Simulation summary

Task: estimate the RPBE result for WSeTe in P-3m1.
Answer: computed E_gap 0.56 eV

Task: estimate the PET-OMAD-S (machine-learned potential) result for Ga3Pd7 in C2/m (biaxial ε∥ = -1%, (001) plane).
Answer: atomic volume 14.2 A^3/atom

Task: estimate the DFT-PBE result for zinc-blende ZnS (at p = 3 GPa).
Answer: unit-cell parameter a 5.379 angstrom, mass density 4.158 g/cc, average nearest-neighbor distance ⟨dNN⟩ 2.329 angstrom, shortest bond length from S to its first coordination sphere 2.329 angstrom, longest S bond length in the first coordination shell 2.329 angstrom and volumetric change -3.918 %
As measured, ZnS (sphalerite, F-43m) at ambient pressure has a density of 4.1 g/cm³. As measured, ZnS (zincblende, F-43m) at ambient pressure has a = 5.423 Å (298 K).

Q: What does DFT-PBEsol give for WSnO5 in Pmn21 (-2.4% uniaxial strain parallel to [001])?
A: The reciprocal of the direction-averaged inverse hole effective mass is 2.817 m_0, the ΔE vs. the undeformed cell is 4.479 meV/atom and the uniaxial stress (+ tensile, − compressive) is -4.122 GPa.

Task: estimate the DFT-PBEsol result for In5P2As3 in R3m (biaxial ε∥ = -0.75%, (11-20) plane).
Answer: unit-cell parameter a 4.231 angstrom, unit-cell parameter c 51.60 angstrom, mass density 5.326 g/cc, average nearest-neighbor distance ⟨dNN⟩ 2.571 angstrom, shortest bond length from P to its first coordination sphere 2.539 angstrom and longest P bond length in the first coordination shell 2.575 angstrom

Q: What does DFT-PBEsol give for Co2GeS2Se in P21 (biaxial ε∥ = +2.4%, (010) plane)?
A: The ΔE vs. the undeformed cell is 17.22 meV/atom and the average in-plane stress (σxx + σyy)/2 (tensile > 0) is 7.967 GPa.

Q: What does DFT-PBEsol give for HfZrNb2O8 in C222 (remark: doubtful)?
A: The near-Fermi-level density of states (DOS, window half-width ≈ 0.4 eV) is 0.515 states/eV per atom.

Task: estimate the DFT-r2SCAN result for YScInN3 in Imm2.
Answer: electron band mass 0.42 m_0

Q: What does PBEsol+U give for CsNiCl3 (caesium nickel chloride) in P63/mmc (+1.2% uniaxial strain parallel to [0001])?
A: The magnetic moment per atom is 0.40 μB per atom.

Task: estimate the DFT-PBE result for Ni2CoSi6 in I4/mmm (-1% uniaxial strain parallel to [100]).
Answer: unit-cell parameter c 16.29 angstrom, mass density 4.867 g/cc, average nearest-neighbor distance ⟨dNN⟩ 2.320 angstrom, shortest bond length from Si to its first coordination sphere 2.312 angstrom, longest Si bond length in the first coordination shell 2.762 angstrom and mean lateral strain ε_lat 0.305 %

Task: estimate the PET-OMat-S (machine-learned potential) result for Ga3AlO6 in Cm (+1.6% biaxial strain in the (001) plane).
Answer: atomic volume 11.0 A^3/atom

Q: What does AM05 give for Li2NbBiO6 in R-3?
A: The atomic volume is 11.6 A^3/atom.

Q: What does DFT-PBE give for InCuAg2 in P3m1 (at p = 5 GPa)?
A: The atomic volume is 17.1 A^3/atom.

Q: What does DFT-PBE give for γ-tungstia (biaxial ε∥ = +0.8%, (001) plane)?
A: The atomic volume is 13.9 A^3/atom.
When unstrained WO3 (P21/c) is measured, the volume is 13.24 Å³/atom (diffraction).

Q: What does r2SCAN+D4 give for BiAlO3 in R-3?
A: The atomic volume is 14.2 A^3/atom.

Q: What does DFT-PBEsol give for NiCo6Fe7 in P2/m (biaxial ε∥ = +1%, (001) plane)?
A: The magnetic moment per atom is 2.20 μB per atom.

Task: estimate the SevenNet-l3i5 (machine-learned potential) result for VSiCSn in P3m1.
Answer: lowest optical-branch frequency at the BZ center (negative for an imaginary mode) 63.03 cm-1

Task: estimate the MACE-MPA-0 (machine-learned potential) result for Zn3P2 (trizinc diphosphide) in Ia-3.
Answer: formation energy -0.18 eV per atom
In the lab, Zn3P2 (tetragonal, P42/nmc) shows a formation enthalpy of -159 kJ/mol (298 K).

Q: What does SevenNet-l3i5 (machine-learned potential) give for MoW in R-3m (at p = 6 GPa) (remark: doubtful: it relaxed to a cell whose proportions differ from the given one's by over 8%; without LO-TO splitting)?
A: The ω_max(Γ) is 179 cm-1.

Task: estimate the GFN1-xTB (tight binding) result for AlGaIn3N5 in R3m.
Answer: compression modulus 84 GPa

Task: estimate the PET-OMat-S (machine-learned potential) result for GaCoNb2S2 in Pm.
Answer: atomic volume 15.6 A^3/atom

Q: What does WC give for Cs2ClBr in P4/mmm?
A: The formation energy is -2.19 eV per atom.

Q: What does DFT-r2SCAN give for Pd3Gd in Pm-3m (biaxial ε∥ = +0.8%, (110) plane)?
A: The Fermi velocity averaged over the Fermi surface is 5.785 10⁵ m/s and the maximum atom-resolved spin moment is 6.821 μ_B.

Q: What does DFT-PBEsol give for SnZrPb2O6 in Amm2 (biaxial ε∥ = +2%, (001) plane)?
A: The computed E_gap is 2.21 eV.

Q: What does DFT-HSE06 give for SnO2 (tin(IV) oxide) in P3121?
A: The computed smallest valence-to-conduction band gap at the same k-point is 3.358 eV.
Measurements on SnO2 (P42/mnm) find a band gap of 3.5 eV (n-type electrode).

Q: What does DFT-r2SCAN give for B2 CoGa in Pm-3m (remark: without LO-TO splitting)?
A: The ω_max(Γ) is 244 cm-1.

Q: What does PET-OMat-S (machine-learned potential) give for TaTe4 (tantalum tetratelluride) in P4/mcc?
A: The Hill-averaged shear modulus GH is 11.48 GPa, the E_VRH is 30.60 GPa, the single-crystal elastic constant C11 is 39.74 GPa, the single-crystal elastic constant C12 is 32.43 GPa, the single-crystal elastic constant C13 is 6.81 GPa and the single-crystal elastic constant C33 is 111.8 GPa.

Q: What does WC give for TaZrPb2O6 in P4/mmm?
A: The computed E_gap is 0.00 eV.

Q: What does DFT-PBEsol give for Heusler SnFeRu2?
A: The Debye temperature from elastic wave velocities is 406.7 K.

Q: What does MACE-MPA-0 (machine-learned potential) give for MoCrN2 in P3m1 (remark: without LO-TO splitting)?
A: The ω_max(Γ) is 588 cm-1.

Task: estimate the rSCAN result for AlAg2Li in Fm-3m.
Answer: atomic volume 15.5 A^3/atom
Measurements on AlAg2Li (Fm-3m) find a volume of 15.74 Å³/atom (diffraction).

Task: estimate the DFT-PBE result for Pd3Rb2Te4 in Fddd (+2% uniaxial strain parallel to [100]).
Answer: unit-cell parameter a 7.047 angstrom, length of lattice vector b 11.86 angstrom, unit-cell parameter c 28.75 angstrom, mass density 5.531 g/cc, average nearest-neighbor distance ⟨dNN⟩ 2.936 angstrom and shortest bond length from Te to its first coordination sphere 2.649 angstrom